First-principles data

crystal & space group & system & observed & method & remark & theoretical electronic band gap [eV] \\
\hline
WCSe & - & two-dimensional (2D) nanosheet & - & PBEsol & - & 0.0 \\
trigonal CdPb$_{2}$Te$_{3}$ & P$\bar{3}$m1 & - & - & HSE06 & - & 0.5 \\
tetragonal SeO$_{2}$ & P4$_{1}$2$_{1}$2 & - & - & PBE0@PBE & - & 4.1 \\
trigonal ordered AlSe$_{0.875}$S$_{0.125}$ & P3m1 & - & - & HSE06@PBE & - & 1.9 \\
orthorhombic Pb$_{2}$HfSnO$_{6}$ & Amm2 & - & - & HSE03 & - & 3.3 \\
AlGa3SbP3 & R3m & on the lattice of AlGa3AsP3 & - & r2SCAN & - & 0.9 \\
rhombohedral SnPbSTe & R3m & at a pressure of 1.5 GPa & - & LDA & doubtful: the gap is so narrow that the bands may be crossed or inverted & 0.1 \\
hexagonal ZnTe & P6$_{3}$mc & +0.5% isotropic strain within the (0001) plane & ZnTe (P63mc): band gap 2.3 eV (nanostructure, micro-photoluminescence of single nanowires at room temperature) & HSE06@PBE & - & 1.9 \\
tetragonal ordered Hg$_{0.8}$Mg$_{0.2}$Se$_{0.2}$Te$_{0.8}$ & I$\bar{4}$ & uniaxial strain ε = +1.5% along [110] & - & r²SCANh & - & 0.5 \\
tetragonal NaCuSe & P4/nmm & - & - & HSE06 & - & 1.3 \\
tetragonal Pd$_{3}$Ni$_{4}$Ge$_{4}$Si & I4mm & +2% equibiaxial strain in (001), other strain components zero & - & WC & - & 0.0 \\
rhombohedral ordered AlP$_{0.25}$As$_{0.75}$ & R3m & +1.5% isotropic strain within the (0001) plane & - & PBE0 & doubtful: the k-mesh, or the interpolation on it, may be too coarse & 2.8 \\